Calculated properties

crystal  symmetry  case  theory  remark  result  observed
Li₈PbO₆  R3̄  -1.6% uniaxial deformation along [0001]  r2SCAN  -  computed direct band gap 3.252 eV  -
CuSe  P4₂/mmc  -  AM05+U  without LO-TO splitting  highest phonon wavenumber at q = 0 (without LO–TO splitting) 236 1/cm  CuSe (hexagonal CuSe, P63/mmc): highest zone-centre phonon = 262 cm⁻¹ (powder, micro-Raman spectroscopy)
In₂Ga₂Al₃As₇  I4̄m2  at the lattice parameters of In₂Ga₂Al₃P₇  PBEsol  doubtful  effective mass of electrons 0.31 m_0  -
AgIn₃  I4/mmm  +2% (001) biaxial strain, out-of-plane dimension fixed  LDA  -  computed E_gap 0.00 eV  -
4H-SiC  P6₃mc  -  RPBE  -  hole effective mass (harmonic mean over directions) 0.633 m_0  hole mass = 1 m_e (4H, 300 K)
rock-salt ScN  Fm-3m  -  PBE  -  longitudinal sound velocity vl (polycrystalline) 9.772 km s⁻¹; aggregate shear-wave velocity VS 6.042 km s⁻¹; Debye temperature derived from elastic moduli 878.2 K  Debye temperature = 721 K
greenockite (CdS)  -  -  GW (G0W0 from PBE)  -  computed direct band gap 2.021 eV  band gap = 2.42 eV (bulk)
NiCu₇In₄  P3̄m1  -  PET-OMat-S (machine-learned potential)  -  Voigt–Reuss–Hill shear modulus 18.75 GPa; Hill-averaged Young's modulus 53.13 GPa; single-crystal elastic constant C11 170.2 GPa; single-crystal elastic constant C12 89.80 GPa; single-crystal elastic constant C13 67.08 GPa; single-crystal elastic constant C33 172.1 GPa  -
Ca2Mg2HfScGe4  Amm2  +1.6% biaxial strain in the (001) plane  PBEsol+SOC  -  electronic DOS in a window of about ±0.2 eV centered on the Fermi energy 0.362 states/eV per atom  -
BaTi₂O₅  C2  -2.4% equibiaxial strain in (100)  PET-OMat-S+D3(BJ) (machine-learned potential)  -  volume per atom 12.5 Å3/atom  unstrained BaTi2O5 (C2): volume = 12.70 Å³/atom (293 K, diffraction)
HfS₃  -  two-dimensional (2D) nanosheet, in-plane εxx = εyy = +2.4%  PW91  -  electron affinity (EA) 4.82 eV  -
Na2CaOF2  P4/mmm  -0.5% uniaxial strain along [001]  PBE  -  computed E_gap 2.18 eV  -
SnSi₆Ge₇  C2  -  PBEsol  -  lattice constant a 12.55 Å; cell parameter along the b axis 5.617 Å; length of lattice vector c 8.879 Å; crystallographic density Dx 4.266 g/cm^3; mean nearest-neighbour (NN) spacing 2.413 Å; conventional-cell β 98.16 °  -
PbSnSeTe  P4/mmm  -  r2SCAN  -  volume per atom 31.1 Å3/atom  -
SiGe  Cm  +2.4% [010] uniaxial strain, lateral dimensions fixed  PBEsol  -  mean nearest-neighbour (NN) spacing 2.393 Å; shortest Ge–X distance (X in the first shell) 2.408 Å; distance from germanium to the furthest atom in its first coordination sphere 2.470 Å  -
BaSrZr₂O₆  Amm2  -  MACE-MPA-0 (machine-learned potential)  without LO-TO splitting  highest phonon wavenumber at q = 0 (without LO–TO splitting) 748 1/cm  -
rock-salt ScSe  -  -  PBE  without LO-TO splitting  highest phonon wavenumber at q = 0 (without LO–TO splitting) 228 1/cm  -
Zn8S7Se  P3m1  +3% uniaxial strain along [0001], other dimensions held  LDA  -  E(ε) − E(0) 6.915 meV/atom; axial stress under uniaxial loading (tensile positive) 4.431 GPa  -
KLaSn₂O₆  P4/mmm  at p = 10 GPa  PBE0@PBE  -  computed E_gap 4.60 eV  -
Mo4IrPt3  Pmm2  -  LDA  -  electronic DOS in a window of about ±0.2 eV centered on the Fermi energy 0.606 states/eV per atom  -
SiH₄  Cmcm  at the lattice parameters of GeH₄  LDA  -  electronic DOS in a window of about ±0.2 eV centered on the Fermi energy 0.141 states/eV per atom  -
InAl3  Cmmm  -  PBEsol  -  bulk modulus 66 GPa  -
SrIn₂P₂  P6₃/mmc  -1.5% uniaxial deformation along [0001]  HSE06@PBE  -  computed E_gap 0.91 eV  -
Hf₂Sn₂TeS₃Se₄  -  two-dimensional (2D) nanosheet  HSE06@PBE  doubtful  electron affinity (EA) 5.74 eV  -